Simulation summary

CsRbInSb2 [Pnma, no. 62] by r²SCAN+rVV10 → modulus of rigidity 8 GPa, E-modulus 21 GPa
LiFeRhSi3 [P-3m1, no. 164] by r2SCAN meta-GGA → modulus of rigidity 54 GPa, E-modulus 142 GPa
CaPbLuTaO6 [P21, no. 4] by r2SCAN meta-GGA → modulus of rigidity 67 GPa, E-modulus 174 GPa
Zr2GaC [P63/mmc], (10-10) surface by r2SCAN meta-GGA → surface energy γ 1.7 J m⁻²
CsSnBi [Cmc21, no. 36] by r2SCAN meta-GGA → modulus of rigidity 12 GPa, E-modulus 31 GPa
MgZnGe2As4 [I-4, no. 82] by r²SCAN+rVV10 → modulus of rigidity 35 GPa, E-modulus 89 GPa
La12Ni5Bi [Immm, no. 71] by r²SCAN, with independent particles → extinction coefficient κ of the film at a wavelength of 193 nm 1.72, index of refraction of the film at 193 nm 0.69, film thickness required to reach an optical density of 3 at 193 nm 67 nm
ScNb2MoC3H [R3m, no. 160], (0001) surface by r2SCAN meta-GGA → surface energy γ 1.2 J m⁻²
ScAsSe3 [R3m, no. 160] by vdW-DF-cx → enthalpy of formation -0.9 eV atom⁻¹
LaAlTiSnO6 [R3] by r²SCANh → volume per atom 12 Å³ per atom
AlB2-type TaB2 [P6/mmm, no. 191] by r2SCAN meta-GGA → modulus of rigidity 205 GPa, E-modulus 507 GPa; vs measured: shear modulus 228 GPa (powder), Young's modulus 478 GPa (ceramic, 298 K, extrapolated to zero porosity)
Sr2TeF2 [I4/mmm, no. 139] by G₀W₀@r²SCAN (with r²SCAN's spin-orbit coupling added) → smallest direct bandgap in single-shot GW (G₀W₀) with spin–orbit effects 4.30 eV, calculated energy of the minimum direct gap above Eg in G₀W₀ with SO coupling 0.17 eV
Pb3GeS4 [Pm, no. 6] by an optimally tuned hybrid with spin-orbit coupling → calculated band gap 1.3 eV
FeAlN2 [Pna21, no. 33] by r2SCAN meta-GGA → bulk elastic modulus 194 GPa
antiperovskite Sc3InN [Pm-3m] by r²SCAN with the coupling to phonons → electronic heat capacity coefficient calculated with r2SCAN, after any correction for spin-orbit interaction 6.52 mJ/(mol K²)
La3Ga3Al2SnO14 [P321, no. 150] by r2SCAN meta-GGA → LTC in the direction of easiest heat flow at 300 K from the phonon Boltzmann equation at the r2SCAN level 1.79 W/m·K
LiPt2 [R-3m, no. 166] by rev-vdW-DF2 → magnetic moment 0.0 μB/atom
AgBSe2 [I-42d] by r²SCAN+rVV10 → enthalpy of formation -0.1 eV atom⁻¹
HgTe6 [C2, no. 5] by HSE06 hybrid DFT → calculated band gap 1.1 eV
CaBeGe [P4/nmm] by r2SCAN meta-GGA → pressure coefficient of the highest zone-center phonon frequency 6.80 cm⁻¹ per GPa, −∂ln ω/∂ln V of the highest-frequency phonon at Γ 0.85, pressure slope dν/dP of the highest-wavenumber Raman band 6.77 cm⁻¹ per GPa, lowest mode Grüneisen parameter among Γ-point phonons above 50 cm⁻¹ 0.85, bulk modulus under hydrostatic pressure 60 GPa, ω_max(Γ) without LO-TO splitting 481 cm⁻¹
Cu2ZnTi2Ta2O12 [Pnnn, no. 48] by r²SCAN+U → bulk elastic modulus 231 GPa
CaInSe2 [Fd-3m, no. 227] by r²SCAN+rVV10 → modulus of rigidity 27 GPa, E-modulus 69 GPa
NaGa3(SeO4)2F6 [R-3m, no. 166] by a calculation of effective masses (r²SCAN on HSE06's structure, without spin-orbit coupling) → electron density-of-states effective mass 0.56 m₀, hole density-of-states effective mass 16.65 m₀, mean hole effective mass mh* 8.63 m₀, smallest splitting between the lowest and next conduction bands near the conduction band minimum 1.62 eV, minimum directional electron effective mass 0.53 m₀, largest principal value of the conduction-band effective mass tensor 0.66 m₀
La3Ni [Pnma, no. 62] by r2SCAN meta-GGA → Allen-Dynes logarithmic average frequency ωln calculated with the r2SCAN functional 6.5 meV, intrinsic London penetration depth calculated with r²SCAN 132 nm, ξ0 (clean limit, r2SCAN) 40 nm, spread of SC gap Δ(k) over the FS, r2SCAN 23 %, λ⟨ω²⟩ (r2SCAN) 56 meV²